Calculated properties

| Crystal | Space group | Case | experimental value | Theory | Remark | Result |
|---|---|---|---|---|---|---|
| La2Na2O10V3 | I4/mmm | - | - | r²SCAN | - | largest atomic spin magnetic moment 0.990 μ_B |
| AlSe | - | two-dimensional structure, uniaxial Δa/a0 = +1.5%, with a the shortest lattice vector | - | DFT-LDA | - | directionally averaged hole effective mass (harmonic mean) 0.722 mₑ; strain energy Es 1.435 meV/atom; uniaxial membrane stress (negative in compression) 0.641 N/m |
| orthorhombic La2O5Ti | - | under biaxial strain of +1% in the (010) plane | - | r²SCAN | - | d_max from Ti to its first coordination shell 2.017 angstrom; relative change in the (010) interplanar spacing -0.841 % |
| Al2As3In | P3m1 | - | - | GW (G0W0 from LDA) | - | calculated Eg^dir 1.155 eV |
| Li4AgCuSb2 | R3m | - | - | GGA-PBE | - | calculated Eg^dir 0.382 eV |
| C4GeSn5 | R3m | - | - | DFT-LDA | - | average volume per atom 18.0 Å³ per atom |
| AlInTe3 | P6_3/mmc | - | - | PET-OMAD-S (machine-learned potential) | without LO-TO splitting | highest-frequency Γ mode without LO–TO splitting 314 cm⁻¹ |
| hexagonal S2W | - | under biaxial strain of +1.5% in the (0001) plane | unstrained S2W (P63/mmc): highest zone-centre phonon 438.3 cm⁻¹ (powder, 300 K, infrared reflectance) | r2SCAN+rVV10 | without LO-TO splitting | highest-frequency Γ mode without LO–TO splitting 435 cm⁻¹ |